Crystal; Symmetry; System; Theory; Remark; Result; expt.
Be3ZnSe3Te; #6; -; r2SCAN; -; harmonic average of the effective mass of holes over crystal directions 0.365 m0; -
TaRu2In; Fm-3m; -; r2SCAN; -; theoretical E_gap 0.00 eV; -
HgSb2S2Cl2; #12; -; PBEsol; without LO-TO splitting; ω_max(Γ) 292 cm^-1; -
LiAuH2; R-3m; -1% uniaxial strain along [11-20]; MACE-MPA-0 (machine-learned potential); -; volume 11.1 Å3/atom; -
boron nitride (BN); #216; -; PBEsol; -; static k value 6.9; static permittivity 7.1 (300 K, infrared reflectivity)
NbSe2Cl2; C2/m; -; r²SCAN+D3(BJ); -; volume 23.4 Å3/atom; NbSe2Cl2 (P-1): volume 23.68 Å³/atom (diffraction)
2H-silicon; -; -2% biaxial strain in the (11-20) plane; LDA; without LO-TO splitting; ω_max(Γ) 520 cm^-1; unstrained Si (4-layer polytype, P63/mmc): highest zone-centre phonon 516 cm⁻¹ (powder, Raman at room temperature)
GaAsSe4; #112; -; rVV10; -; "elastic constant C13 10.57 GPa; elastic constant C33 25.28 GPa; elastic constant C44 8.06 GPa; Poisson's ratio (Voigt–Reuss–Hill average) 0.349"; -
Ag2In2SeSTe2; #1; -; MS-PBEl; -; volume 30.2 Å3/atom; -
BaIrGe; #129; +1.5% biaxial strain in the (001) plane; SevenNet-0 (machine-learned potential); -; lowest zone-centre optic mode frequency (negative when imaginary) 14.69 cm^-1; -
scheelite-type scandium vanadate; #88; -1.5% biaxial strain in the (001) plane; r2SCAN; -; "unit-cell parameter a 4.779 angstrom; lattice parameter c 10.78 angstrom; density ρ 4.316 g/cc; average nearest-neighbor distance ⟨dNN⟩ 1.792 angstrom; minimum distance from V to its nearest neighbors 1.720 angstrom; longest V–neighbour distance in the first coordination sphere 1.720 angstrom"; unstrained ScVO4 (I41/amd): density 3600 kg/m³
zinc-blende indium(III) antimonide; -; +1% biaxial strain in the (001) plane; WC; -; volume 34.6 Å3/atom; unstrained InSb (F-43m): volume 33.98 Å³/atom (diffraction)
InHgBi2P2; #6; -; HSE12; -; volume 25.6 Å3/atom; -
TaNbN2; #69; -; HSE06; -; theoretical E_gap 0.00 eV; -
MgNb2Ni3; #123; +1.6% biaxial strain in the (001) plane, other dimensions held; PET-OMAD-S (machine-learned potential); without LO-TO splitting; ω_max(Γ) 265 cm^-1; -
potassium fluorotitanate (K2TiF6); #225; -; r2SCAN; -; median optical transition energy E_med 11.88 eV; -
LaAsO4; I41/amd; -; PBEsol0; -; theoretical minimum direct band gap 6.779 eV; -
SrHfP2O8; P-3m1; -; PBEsol; -; "harmonic average of the effective mass of holes over crystal directions 2.082 m0; G_Hill 44.50 GPa; Young's modulus (Voigt–Reuss–Hill average) 111.8 GPa; elastic constant C11 179.6 GPa; elastic constant C12 84.36 GPa"; -
CsKTeBr4I2; #119; -; LAK; -; harmonic average of the effective mass of holes over crystal directions 0.955 m0; -
KInS2; #160; -; r2SCAN; doubtful; average electron effective mass 0.24 m0; -
CuC2N2Te2; #2; -; HSE06+D3(BJ); -; lowest zone-centre optic mode frequency (negative when imaginary) -51.83 cm^-1; -
Mg2Pb2SnS5; R3m; -; MACE-MPA-0 (machine-learned potential); -; formation energy per atom -0.81 eV atom⁻¹; -
InGa2BSb4; #6; +3% biaxial strain in the (001) plane, other dimensions held; r2SCAN; -; theoretical E_gap 0.00 eV; -
MgAgCl3; #162; +2.4% biaxial strain in the (11-20) plane; r²SCAN+D4+SOC; -; theoretical minimum direct band gap 3.611 eV; -